Calculated properties

AM05 predicts that tetragonal dimanganese arsenide (Mn$_2$As) (P4/nmm, #129) has a cell volume per atom of 13 Å³ per atom. As measured, it has a volume of 14.86 Å³/atom (diffraction). vdW-DF2 predicts that tetragonal HfZr$_3$V$_4$Ge$_4$ (I4mm, #107) has an E$_{form}$ of -0.5 eV/atom.